PtSSe [P3m1], P3m1 order with 20% unlike pairs by PBE+D3(BJ) → calculated band gap 0.00 eV
AlB7N8 [P-6m2], at 6 GPa by optB88-vdW → calculated smallest direct gap 2.082 eV
2H-silver by PBEsol → density of states within about 0.2 eV of the Fermi level 0.288 states/eV per atom, mean Fermi velocity 13.29 10⁵ m/s
AlTaO4 [C2/m], -3.6% biaxial strain in the (001) plane, other dimensions held by PBE0@PBE → calculated smallest direct gap 7.125 eV
NaICl2 [R-3m] by LDA → volume 27.2 Å³ per atom
Si2As2O [Cmc2_1], in the unit cell of Si2P2O by PBEsol → mean electron effective mass 0.30 electron masses
Cd2GeSiN4 [Pc] by PBE → hole mass (harmonic mean over directions) 1.152 m_e
ScY2Al2N5 [R3m] by SevenNet-l3i5 (machine-learned potential) → formation energy -1.30 eV per atom
GeSiO4 [P1], P1 site ordering, fraction of unlike pairs = 50% by SevenNet-l3i5 (machine-learned potential) (remark: doubtful: the cells may differ in a second way, such as a distortion that only some of them made, so their differences needn't come from the stated change) → formation energy -2.20 eV per atom
Ba2TiSiO6 [Fm-3m] by PW91 (remark: doubtful) → mean electron effective mass 1.30 electron masses
LaYGeI2, 2D sheet, biaxial in-plane strain ε = +0.75% by PBE → mean distance to the nearest neighbour 3.098 Å, height between the outermost atoms 7.266 Å, shortest distance from Y to its first shell of neighbours 2.968 Å, longest distance from Y to its first shell of neighbours 3.195 Å
Ba2OI2 [Ibam] by PBE → formation energy -2.28 eV per atom
Li2LuCl5 [I4/m] by WC (remark: doubtful) → mean electron effective mass 1.15 electron masses
ζ′-Au5Sn [R32], in the unit cell of Au5Ga by LDA → density of states within about 0.2 eV of the Fermi level 0.252 states/eV per atom
Sn3GeO4 [Cm] by LDA (remark: doubtful: the cell's symmetry or starting geometry may have kept it from a lower structure) → hole mass (harmonic mean over directions) 0.870 m_e
TlAsGe2N4 [I-4], under an applied pressure of 2 GPa by PBEsol → volume 13.6 Å³ per atom
SnPtS2Se2 [P2/m] by rev-vdW-DF2 → mean electron effective mass 0.66 electron masses
Ga3AlAs4 [Pc] by PW91 → calculated band gap 0.76 eV [expt.: Ga0.75Al0.25As (alloy, F-43m): band gap 1.81 eV (film, 300 K, direct, reflectivity)]
RuCoB2 [P2_1/m], in the unit cell of FeCoB2 by PBEsol → calculated band gap 0.00 eV
NbWMo2Ge8 [Pmmm], -1% axial strain in the [100] direction by r2SCAN → density of states within about 0.4 eV of the Fermi level 0.256 states/eV per atom
fluorite-type PtSn2 [Fm-3m], -0.8% biaxial strain in the (001) plane by PBE (remark: without LO-TO splitting) → highest zone-center phonon frequency 139 cm⁻¹
rutile tin dioxide, +3% (001) biaxial strain, out-of-plane dimension fixed by PBE (remark: doubtful) → calculated band gap 0.20 eV [expt.: unstrained SnO2 (P42/mnm): band gap 3.3 eV (powder, diffuse-reflectance absorption edge)]
Pb4SnS5 [I4/mmm] by PBEsol (remark: doubtful: the gap is so narrow that the bands may be crossed or inverted) → calculated band gap 0.08 eV [expt.: Pb0.8Sn0.2S (alloy, Pnma): band gap 1.22 eV (295 K, diffuse reflectance)]
NbO2 [I41/amd], -1.5% biaxial strain in the (001) plane by PBE+D3(BJ)-ATM → density of states within about 0.2 eV of the Fermi level 0.225 states/eV per atom, energy relative to the unstrained cell 12.17 meV/atom, mean in-plane stress, positive in tension -11.60 GPa